Simulation summary

GW (G0W0 from PBEsol) gives Mg2CaSb2 (P-3m1) a theoretical energy gap of 1.42 eV.
WC predicts that TiW3CN3 (P3m1) has a magnetization M of 0.01 μB per atom.
In the lab, Al1.5Ga0.5O3 (alloy, R-3c) shows a band gap of 7.88 eV (film, XPS energy-loss onset). PBE0 gives ordered Al1.5Ga0.5O3 (R3) a theoretical energy gap of 7.48 eV.
DFT (LDA) predicts that IrNi (R-3m) has a density of states N(E) averaged over approximately EF ± 0.4 eV of 1.477 states/eV per atom.